FeAgGa2 in Amm2; DFT (LDA); magnetic moment: 0.55 μB per atom
Mn6GaSn in P-6m2; DFT (PBEsol); magnetic moment: 1.04 μB per atom
CrAuBa$_{4}$O$_{6}$ in Cmcm; PBE+U; magnetic moment: 0.00 μB per atom
InCo$_{2}$Y$_{6}$ in Immm; DFT (PBE); magnetic moment: 0.00 μB per atom
CoCr$_{2}$AuO$_{4}$ in C2/m; DFT (PBE); magnetic moment: 1.00 μB per atom
Fe$_{3}$Si in Fm$\bar{3}$m; r2SCAN+rVV10; magnetic moment: 1.51 μB per atom [lab value: saturation moment per atom 1.2 μB (saturation magnetization)]
WV$_{3}$O$_{8}$ in Cmmm; DFT (PBEsol); magnetic moment: 0.37 μB per atom
NiIBr, sheet, +2% biaxial strain in its plane; DFT (PBE); magnetic moment: 0.67 μB per atom
WZrCuO$_{6}$ in P4$_{2}$nm, +2% biaxial strain in the (110) plane; LDA+U (remark: doubtful); magnetic moment: 0.11 μB per atom
RuRhCo2 in Cmmm, +1.6% biaxial strain in the (001) plane; DFT (PBE); magnetic moment: 0.53 μB per atom
ordered Ba$_{0.5}$Sr$_{0.5}$V$_{2}$O$_{4}$ in P2$_{1}$; PBE+U; magnetic moment: 0.57 μB per atom
Fe$_{2}$BiTiO$_{6}$ in R3; revPBE; magnetic moment: 0.02 μB per atom
FeAu$_{2}$ScO$_{4}$ in C2/m; DFT (PBE); magnetic moment: 0.00 μB per atom
FeLaCa$_{2}$O$_{6}$ in R$\bar{3}$, -2.4% biaxial strain in the (0001) plane; DFT (PBE); magnetic moment: 0.30 μB per atom
MnNBr in P-6m2, at 3 GPa; DFT (LDA) (remark: not the ground state); magnetic moment: 1.33 μB per atom
CoTlO$_{2}$ in Pna2$_{1}$; DFT (r2SCAN); magnetic moment: 0.00 μB per atom